Formula	Space group	System	experiment	Method	Remark	Result
Nb₃MoSe₈	Pmm2, no. 25	(010) in-plane biaxial strain of +3%	-	DFT-PBE	doubtful: it includes the strain energy of another functional's geometry	energy relative to the unstrained cell 11.58 meV/atom
MgZn₂HgSe₄	Pmm2, no. 25	(001) in-plane biaxial strain of +1%	-	DFT-PBE	-	longest distance from Mg to its first shell of neighbours 2.592 Å; strain normal to the (001) plane -1.226 %
Ta₃SbN₄O₄	Cm, no. 8	-	-	DFT-PBE	doubtful	hole mass (harmonic mean over directions) 1.175 m_e
hexagonal-diamond Ge	P63/mmc	-	Ge (Fd-3m): volume = 22.63 Å³/atom (298 K, diffraction)	DFT-PBEsol	-	volume 23.0 Å³ per atom
NbBSi₂	R3m, no. 160	(0001) in-plane biaxial strain of -1.5%	-	WC	-	theoretical band gap 0.00 eV
W₂VCrN₄	Pmm2, no. 25	-	-	DFT-PBE	-	longest distance from N to its first shell of neighbours 2.158 Å
PtNiGeSi	P2₁, no. 4	-	-	PET-OMat-S (machine-learned potential)	without LO-TO splitting	highest zone-center phonon frequency 356 cm⁻¹
PbGe2C	P3m1	-	-	DFT-r2SCAN	-	theoretical band gap 0.00 eV
WC-type MoN	P-6m2	-	MoN (P63mc): volume = 10.01 Å³/atom (diffraction)	DFT-PBE	-	volume 10.2 Å³ per atom
BiVC₂	P3m1, no. 156	-	-	PBE+D3(BJ)	-	lattice constant a 3.465 Å; lattice constant c 11.79 Å; density 7.692 g/cm³; mean distance to the nearest neighbour 2.102 Å
Pb5Sn2S5Se2	R3m	+3% biaxial strain in the (10-10) plane	-	PET-OMAD-S (machine-learned potential)	-	volume 26.5 Å³ per atom
Ni₃Co₃Al₂	P-6m2, no. 187	lattice fixed to that of Ir₃Co₃Al₂	-	DFT-r2SCAN	-	density of states within about 0.2 eV of the Fermi level 0.980 states/eV per atom; spin polarisation near the Fermi level -55.26 %; largest spin moment on one atom 1.758 μB
Ag₃VO₄	P-1, no. 2	(001) in-plane biaxial strain of +2%	-	DFT-r2SCAN	-	longest distance from Ag to its first shell of neighbours 2.439 Å; strain normal to the (001) plane -2.071 %
Ba₂SrSn₃O₉	Cmmm, no. 65	-	-	DFT-r2SCAN	-	formation energy -2.46 eV per atom
ZrTaW₂Mo₄	R-3m, no. 166	-	-	DFT-PBEsol	-	density of states within about 0.2 eV of the Fermi level 0.629 states/eV per atom
BaSrHfSnO₆	Pmmm, no. 47	-	-	DFT-PBE	-	volume 14.4 Å³ per atom